1. Fe2CoNi (space group P4/mmm), (110) surface, 6.1 Å film: DFT-r2SCAN magnetization M 2.2 μB/atom
2. cobalt (Co) (space group Fm-3m, #225), (110)-oriented surface, d_slab = 3.7 Å: DFT (LDA) magnetization M 1.8 μB/atom
3. VC (space group P-6m2), (11-20) surface, 5.6 Å film: DFT-PBEsol magnetization M 0.0 μB/atom
4. VPtSSe3 (space group Pm, #6), two-dimensional (2D) nanosheet, 1 ML: PBE+D3(BJ) magnetization M 0.2 μB/atom
5. cerium sesquioxide (Ce2O3), thin (0001)-oriented layer, ~12 Å thick: DFT-r2SCAN magnetization M 0.4 μB/atom
6. Ni3Fe, thin (111)-oriented layer, ~10 Å thick: DFT-PBE magnetization M 1.2 μB/atom
7. CrNb2CN2 (space group Imm2, #44), (010)-oriented surface, d_slab = 4.3 Å: DFT-r2SCAN magnetization M 0.5 μB/atom
8. CoPd, thin (100)-oriented layer, film thickness ~8 Å, {110}-oriented with respect to the parent cubic axes, Ir in place of the outermost Pd: DFT-PBEsol magnetization M 1.2 μB/atom
9. Fe5Co4Ni (space group P4/mmm), (110) surface, 7.9 Å film: DFT-r2SCAN magnetization M 2.2 μB/atom
10. CdI2-type cobalt dioxide, two-dimensional (2D) nanosheet, 4 layers thick: DFT (LDA) magnetization M 0.3 μB/atom
11. Pt, (111) film, about 12 Å thick, with Ni for the outermost Pt: DFT-PBE magnetization M 0.5 μB/atom
12. MnPtSb (space group F-43m, #216), (110)-oriented surface, d_slab = 6.6 Å: DFT-PBEsol magnetization M 1.4 μB/atom
13. TiVO4 (space group I-4m2, #119), (100)-oriented surface, d_slab = 7.5 Å: DFT-PBEsol magnetization M 0.1 μB/atom
14. CsCl-type SiCo (space group Pm-3m), (110) surface, 13.8 Å film: DFT-PBE magnetization M 0.3 μB/atom
15. L12 Fe3Ge, (111)-oriented surface, d_slab = 6.2 Å: DFT-PBEsol magnetization M 1.7 μB/atom
16. HfVTe4 (space group P2/m, #10), two-dimensional (2D) nanosheet, 1 ML: vdW-DF-cx magnetization M 0.2 μB/atom
17. Heusler FeCo2Ge, (110)-oriented surface, d_slab = 8.1 Å: DFT-PBE magnetization M 1.3 μB/atom
18. bcc iron, (110)-oriented surface, d_slab = 5.9 Å: DFT-r2SCAN magnetization M 2.8 μB/atom
19. YMnAs2 (space group P4/nmm, #129), (100)-oriented surface, d_slab = 5.8 Å: DFT-PBE magnetization M 0.5 μB/atom
20. FePd2Co3Ni3 (space group P31m, #157): DFT (LDA) magnetization M 1.1 μB/atom
21. MgO, (110) film, about 12 Å thick, with Co for the outermost Mg: DFT-PBEsol magnetization M 0.4 μB/atom
22. Fe3PtNi2 (space group Cmmm), (100) surface, 7.3 Å film: DFT-PBE magnetization M 1.7 μB/atom
23. L12 VPt3, (111)-oriented surface, d_slab = 11.3 Å: DFT-r2SCAN magnetization M 0.3 μB/atom
24. fct iron platinum: WC magnetization M 1.6 μB/atom; vs expt.: net moment = 1.7 μB/atom
25. Co3Ge2 (space group P-6m2), (11-20) surface, 7.7 Å film: DFT-PBEsol magnetization M 0.5 μB/atom
26. Fe2PtNi9 (space group P-3m1, #164): DFT-PBE magnetization M 1.0 μB/atom
27. Fe2Ni (space group Immm, #71), (010)-oriented surface, d_slab = 8.4 Å: DFT-PBEsol magnetization M 2.0 μB/atom
28. Ni, (110) film, about 7 Å thick, with Pt for the outermost Ni: DFT-PBE magnetization M 0.6 μB/atom
29. CoAgCu2 (space group P-6m2, #187): DFT-r2SCAN magnetization M 0.5 μB/atom
30. Fe2CoPt (space group Immm, #71), (010)-oriented surface, d_slab = 6.4 Å: DFT (LDA) magnetization M 2.0 μB/atom
31. NiFe (space group R-3m, #166): DFT-PBEsol magnetization M 1.6 μB/atom; vs expt.: Fe0.5Ni0.5 (alloy, Fm-3m): saturation moment per atom = 1.69 μB (experimental value quoted from Swartzendruber et al.)
32. LaMn2Si2 (space group I4/mmm, #139), (101)-oriented surface, d_slab = 11.3 Å: DFT-r2SCAN magnetization M 1.2 μB/atom